First-principles data

## chalcopyrite AgGaSe2 (I-42d)
GGA-PBE results
average volume per atom: 26 Å^3/atom
expt.: volume 24.26 Å³/atom (diffraction)

## PdNa2C2 (P-3m1)
r²SCAN results
formation energy from the elements: 0.0 eV atom⁻¹

## manganese(II) carbodiimide (R-3m)
a test of r2SCAN's magnetic order (no splitting calculated) results
mean altermagnetic spin-splitting energy calculated with the HSE06 hybrid functional: 0.000 eV

## FeKH3 (P6_3/mmc), treated as non-magnetic
GGA-PBE results
formation energy from the elements: -0.1 eV atom⁻¹

## RbRaTeI (F-43m)
r²SCAN results
net magnetization: 0.0 μ_B/atom

## Th3GeO4 (P-3m1)
r²SCAN results
net magnetization: 0.0 μ_B/atom

## Fe2MnS4 (Fd-3m)
r2SCAN+rVV10 results
calculated VBM–CBM gap: 0.0 eV

## anticotunnite disodium sulfide
r2SCAN+rVV10 results
density ρ: 2.07 g/cc
energy relative to the most stable decomposition products: 29 meV/atom
crystal binding energy relative to isolated atoms: 3.02 eV atom⁻¹
expt.: Na2S (Fm-3m): density 1.856 g/cm³ (293 K), cohesive energy 204.7 kcal/mol (experimental atomization energy per formula unit)

## FeVO3 (R-3)
PBEsol+U, of the electrons alone, at long wavelengths results
real part of the refractive index: 3.484
birefringence δ: 0.278

## PtOsW (Pnma)
r²SCAN results
density ρ: 21.18 g/cc
energy relative to the most stable decomposition products: 48 meV/atom
crystal binding energy relative to isolated atoms: 7.40 eV atom⁻¹
DOS at the Fermi level: 0.58 per eV per atom

## MoNbF6 (P4/mmm)
r2SCAN+U results
formation energy from the elements: -2.9 eV atom⁻¹

## Mg2FeO4 (I41/amd)
r2SCAN+U results
formation energy from the elements: -2.2 eV atom⁻¹